Computed values

DFT (r2SCAN) run on La6Bi3PTe2 (C2/m) finished: avg. NN distance at the Te site (6 neighbors) = 3.285 Å
r2SCAN+D3(BJ) run on S2Se2TiW (P-3m1), (0001) in-plane biaxial strain of +0.5% finished: strain along the (0001) plane normal = -0.167 %
DFT (PBEsol) run on La5Sb3 (P63/mcm) finished: lattice constant a = 9.445 Å, lattice parameter c = 6.538 Å, ρ = 6.969 g/cm³, mean nearest-neighbour distance = 3.216 Å; vs expt.: a = 9.42, c = 6.62 Å (D8_8)
rSCAN run on Cs3NiO2 (P42/mnm) finished: magnetization M = 0.17 μ_B/atom
evGW@r2SCAN run on Sr2CuO2I (R-3m) finished: calculated band-gap energy = 4.92 eV
hybrid DFT (HSE06) run on PtZrSe3Te (Pm) (remark: doubtful) finished: calculated band-gap energy = 0.31 eV
vdW-DF2 run on SnTi3 (Pm-3m) (remark: doubtful) finished: average electron speed at the Fermi level = 1.692 10⁵ m/s
DFT (PBEsol) run on AuLuPd4 (F-43m) finished: lowest optical-branch frequency at the BZ center (negative for an imaginary mode) = 47.37 1/cm
r2SCAN+D3(BJ) run on ScSe3Si (R-3) finished: calculated band-gap energy = 1.47 eV
vdW-DF2 run on GaRu4Sc2Tl (P4/mmm) finished: density of states within about 0.2 eV of the Fermi energy = 1.302 states/eV per atom
MACE-MPA-0+D3(BJ) (machine-learned potential) run on Br2ISc (C2/m) (remark: without LO-TO splitting) finished: ω_max(Γ) = 284 1/cm
DFT (r2SCAN) run on ordered BaMgAl0.25Ga0.75 (I4mm), uniaxial [110] strain of -0.75% finished: strain-induced change in total energy = 0.370 meV/atom, uniaxial stress (tension positive) = -0.354 GPa
PET-OMat-S (machine-learned potential) run on AlN4Ti4 (I4/m) finished: incompressibility = 213 GPa
rVV10 run on Mo4ReS9Te (Cm) finished: magnetization M = 0.03 μ_B/atom
rev-vdW-DF2 run on niobium pentafluoride (P4/n) finished: volume per atom = 13.9 Å^3/atom; vs expt.: NbF5 (C2/m): volume 14.72 Å³/atom (diffraction)
DFT (r2SCAN) run on thallium(I) selenide (P-3m1) finished: lattice constant a = 4.453 Å, ρ = 8.117 g/cm³, mean nearest-neighbour distance = 3.051 Å; vs expt.: Tl2Se (phase not stated): density 9.05 g/cm³ (298 K)
PET-OMAD-S (machine-learned potential) run on ordered Hf0.5Zr0.5Mo2O8 (C2), (001) in-plane biaxial strain of +0.5% finished: volume per atom = 12.9 Å^3/atom
PET-OMat-S (machine-learned potential) run on CoPtRuV (Pmmm) finished: volume per atom = 13.1 Å^3/atom
N12 run on ordered Si0.5Ge0.125Sn0.375 (P3m1), (0001) in-plane biaxial strain of -0.8% finished: density of states within about 0.2 eV of the Fermi energy = 0.019 states/eV per atom, strain-induced change in total energy = 1.716 meV/atom, average in-plane stress (tensile positive) = -1.280 GPa
HSE06+D3 run on C4H10F4SnS2 (P21/c) finished: calculated band-gap energy = 5.58 eV
rMS-RPBEl run on Hf5PbSe8 (C2/m) (remark: doubtful: it includes the strain energy of another functional's geometry) finished: ΔH_f = -0.94 eV per atom
GFN1-xTB (tight binding) run on AlGa4InP6 (Pmm2) finished: volume per atom = 22.7 Å^3/atom
rSCAN run on F2HLi (R-3m), (11-20) in-plane biaxial strain of +4.5% finished: strain-induced change in total energy = 14.82 meV/atom, average in-plane stress (tensile positive) = 6.696 GPa
DFT-LDA run on MoN4Zr4 (I4/m) finished: density of states within about 0.2 eV of the Fermi energy = 0.249 states/eV per atom
WC run on AuRh3 (Pm-3m) finished: density of states within about 0.2 eV of the Fermi energy = 1.998 states/eV per atom, average electron speed at the Fermi level = 2.850 10⁵ m/s
hybrid DFT (HSE06) run on Co5IrTaW (Amm2) finished: ΔH_f = 0.23 eV per atom
hybrid DFT (HSE06) run on CCoPdY2 (P4/mmm), (001) in-plane biaxial strain of +2% finished: density of states within about 0.2 eV of the Fermi energy = 0.335 states/eV per atom
mBJ run on CsClF6 (R-3) (remark: doubtful) finished: electron band mass = 5.61 mₑ
PET-OMat-S (machine-learned potential) run on Mg2PdCu3 (R-3m) finished: ΔH_f = -0.28 eV per atom
HSE12s run on Al2C2Ta (C2/m), Immm atomic arrangement finished: density of states within about 0.4 eV of the Fermi energy = 0.310 states/eV per atom
DFT (r2SCAN) run on AlAu6Ga2Sr3Zn3 (F222) finished: longest Zn bond length in the first coordination shell = 2.613 Å
MACE-MPA-0 (machine-learned potential) run on Al2OY6 (Fm-3m) finished: ΔH_f = -0.83 eV per atom